compound & symmetry & case & functional & result & observed \\
\hline
Zr$_{15}$MnPb$_{16}$O$_{48}$ & P1 & - & r²SCAN & D$_{calc}$ 7.98 g/cm³; E$_{hull}$ (compound itself excluded from the hull) 42 meV/atom; atomisation energy per atom 6.02 eV per atom & - \\
chalcopyrite MgSnAs2 & I-42d & (001) surface & r²SCAN & surface formation energy 0.75 J/m^2 & - \\
In$_{7}$NaSi$_{4}$F$_{24}$ & P$\bar{4}$3m & - & PBE0 & cell volume per atom 17.2 Å³/atom & - \\
Pb$_{2}$O$_{3}$ & P2$_{1}$/c & - & r2SCAN+rVV10 & mean sound velocity (Debye average) 2.19 km s⁻¹; longitudinal sound velocity along the fastest direction 4.03 km s⁻¹; lowest elastic wave velocity along any direction 1.63 km s⁻¹; characteristic acoustic impedance of the polycrystalline material 37.2 MRayl; amorphous limit of the lattice thermal conductivity at room temperature from the Cahill model 0.65 W/m·K & - \\
Sc$_{4}$CS$_{2}$ & Cmmm & - & r²SCAN & D$_{calc}$ 3.30 g/cm³; E$_{hull}$ (compound itself excluded from the hull) 38 meV/atom; atomisation energy per atom 5.72 eV per atom; N(E$_{F}$) 0.45 per eV per atom & - \\
Al$_{2}$ZnGeN$_{4}$(110) & I$\bar{4}$2m & - & r²SCAN & surface formation energy 2.26 J/m^2 & - \\
CaY2O4 & Cmcm & - & the study of doping limits (r2SCAN, against HSE06's band edges) & n-type Fermi-level limit below E$_{C}$ -0.19 eV; E$_{pin}$(p-type) − E$_{VBM}$ 1.87 eV & - \\
ScBaF$_{5}$ & C2/c & - & HSE06 & calculated band-gap energy 8.39 eV & - \\
galena (PbS) & Fm-3m & - & r²SCAN & cell volume per atom 26.7 Å³/atom & volume 26.06 Å³/atom (250 K, diffraction) \\
verbeekite (PdSe$_{2}$) & - & compare: elements & LDA & V$_{0}$ (LDA) 18.70 Å³/atom; E$_{form}$ calculated within the LDA -0.355 eV per atom & PdSe2 (Pbca): volume 21.20 Å³/atom (diffraction) \\
Cr$_{2}$HgO$_{4}$ & Fd$\bar{3}$m & - & r2SCAN+rVV10 & D$_{calc}$ 7.54 g/cm³; E$_{hull}$ (compound itself excluded from the hull) 40 meV/atom; atomisation energy per atom 4.69 eV per atom & density 7540 kg/m³ (cubic F) \\
Sc2Se3 & Fddd & interstitial F & the study of a defect (r2SCAN, against HSE06's band edges) & ΔH$_{f}$ of the defect at E$_{F}$ = E$_{VBM}$ + E$_{g}$/2 in its most favorable growth limit 1.93 eV; energy to form the interstitial from its elemental reservoir at a mid-gap Fermi level -2.11 eV & - \\
6H-SiC & P63mc & temperature: 300, carriers: electrons, doping: 19 & r²SCAN & AMSET input longitudinal modulus 498 GPa & - \\
ZrBi$_{4}$Si$_{5}$O$_{18}$ & Pm & - & HSE06 & ΔH$_{f}$ -2.34 eV per atom & - \\
In15GaSb16 & Cm & - & r2SCAN+rVV10 & D$_{calc}$ 5.65 g/cm³; E$_{hull}$ (compound itself excluded from the hull) 13 meV/atom; atomisation energy per atom 2.91 eV per atom & - \\
GaZrY & I4/mmm & - & PBEsol & ΔH$_{f}$ -0.49 eV per atom & - \\